Computed values

r2SCAN+rVV10 run on LiAgO2 [C2/m] finished: volume = 10.6 Å³ per atom
r²SCAN run on CuGdOSe [P4/nmm] finished: volume = 16.7 Å³ per atom
r²SCAN run on NbNiSr2O6 [R-3] finished: volume = 12.0 Å³ per atom
r2SCAN+rVV10 run on AlThCN [P4/nmm] finished: volume = 15.1 Å³ per atom
r2SCAN+rVV10 run on NaAlS2 [P3m1] finished: volume = 21.2 Å³ per atom
r²SCAN run on HfSn(PO4)2 [C2/c] finished: volume = 15.2 Å³ per atom
r²SCAN run on ScAlO3 [P63cm] finished: volume = 10.2 Å³ per atom [expt.: ScAlO3 (Pnma): volume 9.30 Å³/atom (293 K, diffraction)]
r2SCAN+rVV10 run on ZrHf3CsN5 [R3m] finished: volume = 13.7 Å³ per atom
r²SCAN run on Pb2CdUO6 [P21/c] finished: volume = 15.4 Å³ per atom
PBE run on Sn3Au4Cs [P4/mmm] finished: volume = 27.8 Å³ per atom
r²SCAN run on uranium diantimonide [P4/nmm] finished: volume = 28.0 Å³ per atom [expt.: volume 26.59 Å³/atom (diffraction)]
r²SCAN run on LaLu7Ir8 [P4/mmm] finished: volume = 19.0 Å³ per atom
r2SCAN+rVV10 run on AlTlSi3P4 [Cm] finished: volume = 21.3 Å³ per atom
r²SCAN run on arsenic trioxide [Cc] finished: volume = 17.1 Å³ per atom [expt.: As2O3 (P21/c): volume 15.41 Å³/atom (diffraction)]
r²SCAN run on Ca3Mg2Sb2Te2 [C2/c] finished: volume = 31.2 Å³ per atom
r²SCAN run on SnNi4Tb [F-43m] finished: volume = 14.3 Å³ per atom